Simulation summary

With rVV10, we obtain for triclinic C10H16N2O8Pd in P1 (external pressure of 1.5 GPa) a volume of 8.1 Å³ per atom. When C10H16N2O8Pd (P1) at ambient pressure is measured, the volume is 8.65 Å³/atom (200 K, diffraction).
With HSE06 hybrid DFT, we obtain for trigonal MgPbSrH6 in P3m1 (+2.4% [0001]/[1-100] shear strain) an onset of strong absorption (10 per μm) of 3.618 eV, a reflectance at 589 nm of 19.79 %, a refractive index at 589 nm of 2.603, an extinction coefficient at 589 nm of 0.000, a refractive index at 193 nm of 1.553 and an extinction coefficient at 193 nm of 1.751.
Calculations on post-aragonite CaCO3 in Pmmn with AM05 (remark: doubtful) yield a mean electron mass of 1.96 electron masses.
Calculations on monoclinic NbTaCN in Cm with BLYP yield a density of states within about 0.4 eV of the Fermi level of 0.316 states/eV per atom.
Calculations on rhombohedral Ga5In2P5Sb2 in R3m with GGA-PBEsol yield a volume of 23.9 Å³ per atom.
Calculations on orthorhombic mercuric chloride in Pnma (+4.5% biaxial strain parallel to (100), zero out-of-plane strain) with evGW0@r2SCAN yield a theoretical smallest direct gap of 6.169 eV. Experiment gives unstrained HgCl2 (Pnma) a band gap of 4.4 eV.
Calculations on monoclinic calcium selenite in P21/c (+1.5% biaxial strain parallel to (010), zero out-of-plane strain) with GGA-PBEsol yield a mean electron mass of 1.22 electron masses.
With GGA-PBEsol, we obtain for cubic manganese monogermanide in P213 (-3% strain applied along the [001] axis) a theoretical band gap of 0.00 eV. In experiments on unstrained MnGe (P213), the band gap is 0 eV (a metal, no gap).
Calculations on monoclinic AlAgGeS4 in C2 with HSE06 hybrid DFT yield a volume of 22.9 Å³ per atom.
With vdW-DF2, we obtain for Hf10PdPt in C2/m a density of states within about 0.4 eV of the Fermi level of 1.250 states/eV per atom.
Calculations on tetragonal Sn2HfFeMn in I-4m2 with GGA-PBEsol yield a density of states within about 0.2 eV of the Fermi level of 0.600 states/eV per atom, a spin polarisation near the Fermi level of 7.30 %, a largest spin moment on one atom of 2.951 μB, an orbital moment of the most magnetic element of 0.020 μB, an elastic constant C11 of 111.1 GPa and an elastic constant C12 of 125.8 GPa.
With r2SCAN meta-GGA, we obtain for cubic FeCaSrRaSe6 in F-43m a net moment of 0.36 μB per atom.